DFT results

InGa2PAs2 in Imm2 (-3% biaxial strain in the (001) plane, other dimensions held) was studied in rSCAN, where its electron effective mass equals 0.09 m_e.
Sr₂TiHfO₆ (strontium titanium hafnium oxide) in P4/mmm, tetragonal was studied in SCAN (remark: doubtful), where its electron effective mass equals 0.71 m_e.
SrPbZr₂O₆ (strontium lead zirconium oxide) in I4̄2m, tetragonal was studied in PBEsol (remark: doubtful), where its electron effective mass equals 0.50 m_e.
α-LiH2N in I-4 (at 2 GPa) was studied in PBEsol, where its electron effective mass equals 0.56 m_e.
Within revPBE+D3(BJ), Mg₂CdZnO₄ (magnesium cadmium zinc oxide) in Pm, monoclinic (-0.8% biaxial strain in the (001) plane) is found to have an electron effective mass of 0.26 m_e.
Within WC, Ga₃Al₂As₂Sb₃ in Imm2, orthorhombic is found to have an electron effective mass of 0.04 m_e.
WMoS2Se2 in P-6m2 was studied in PBE+D3(BJ), where its electron effective mass equals 0.63 m_e.
Within PBE, cubic Hf₃N₄ in I4̄3d, cubic is found to have an electron effective mass of 0.37 m_e.
Cs₂Pb₂ClBr₅ in Fmm2, orthorhombic (-2.4% biaxial strain in the (010) plane, other dimensions held) was studied in rev-vdW-DF2, where its electron effective mass equals 0.23 m_e.
cubic perovskite RbZnF₃ was studied in PBE+D3, where its electron effective mass equals 0.46 m_e.
Within PW91, CsRbBa₂Cl₆ (cesium rubidium barium chloride) in P4/mmm, tetragonal is found to have an electron effective mass of 0.49 m_e.
Within PBE, RbLiSr₂Cl₆ (rubidium lithium strontium chloride) in P4/mmm, tetragonal (at 3 GPa) is found to have an electron effective mass of 0.58 m_e.
Within PBEsol, LaBiAl₂O₆ (lanthanum bismuth aluminum oxide) in P4₂/mcm, tetragonal is found to have an electron effective mass of 0.46 m_e.
Within r2SCAN, La₂ScAl₃O₉ (lanthanum scandium aluminum oxide) in Cmmm, orthorhombic is found to have an electron effective mass of 0.95 m_e.
4H-SiC in P63mc was studied in LDA, where its electron effective mass equals 0.35 m_e. As measured, it has an electron mass of 0.36 m_e (4H, conductivity).
YScGaN₃ (yttrium scandium gallium nitride) in Imm2, orthorhombic was studied in r2SCAN, where its electron effective mass equals 0.39 m_e.
Within PBE+D3(BJ), Ba4Zn2AsPBi2 in Cm (+3% biaxial strain in the (001) plane, other dimensions held) is found to have an electron effective mass of 0.84 m_e.
Within PBEsol, InGe₂TaO₆ in P4/mmm, tetragonal is found to have an electron effective mass of 0.26 m_e.
Within PBE, InGaP2 in P-4m2 is found to have an electron effective mass of 0.07 m_e. As measured, InGaP2 (alloy, F-43m) has an electron mass of 0.092 m_e (film, optically detected cyclotron resonance).
tetragonal Cu₂HgI₄ (+1.2% biaxial strain in the (100) plane) was studied in LDA, where its electron effective mass equals 0.16 m_e.
Within r2SCAN, TaVO₅ (tantalum vanadium oxide) in Pm, monoclinic (at 3 GPa) (remark: doubtful) is found to have an electron effective mass of 1.45 m_e.
In₂GaP₃ (indium gallium phosphide) in I4̄m2, tetragonal (-1% biaxial strain in the (110) plane) was studied in WC, where its electron effective mass equals 0.07 m_e.
Mg3Zn3S5Se in P3m1 was studied in revPBE, where its electron effective mass equals 0.21 m_e.
SnGe₇SSe₇ in Pm, monoclinic (-0.75% uniaxial strain along [001]) was studied in optB88-vdW (remark: doubtful), where its electron effective mass equals 0.42 m_e.
Within r2SCAN, Pb₄Nb₂O₉ (lead niobium oxide) in P3̄m1, trigonal (at 2 GPa) is found to have an electron effective mass of 0.84 m_e.
GeZr2TiO8 in I-4 (on the lattice of HfZr2TiO8) was studied in PBEsol, where its electron effective mass equals 2.38 m_e.
Within PBEsol, ZnCdSb₂O₇ in Imma, orthorhombic is found to have an electron effective mass of 0.19 m_e.
Within PBE, Be2TeS in P-4m2 is found to have an electron effective mass of 0.35 m_e.
MoWO₆ (molybdenum tungsten oxide) in P4mm, tetragonal (+2.4% biaxial strain in the (110) plane) was studied in PBEsol (remark: doubtful: the cells may differ in a second way, such as a distortion that only some of them made, so their differences needn't come from the stated change), where its electron effective mass equals 0.39 m_e.
Within PBEsol, GaIn₂BN₄ in P3m1, trigonal is found to have an electron effective mass of 0.10 m_e.
SiO₂ in Pna2₁, orthorhombic (-3% biaxial strain in the (001) plane) was studied in SCAN, where its electron effective mass equals 0.52 m_e. Experiment gives SiO2 (amorphous) an electron mass of 0.5 m_e (film, tunnelling effective mass, thermally grown thin oxide, Fowler-Nordheim tunnelling).
Within LAK, MoCrO₆ (molybdenum chromium oxide) in Amm2, orthorhombic (+0.75% biaxial strain in the (001) plane) is found to have an electron effective mass of 0.95 m_e.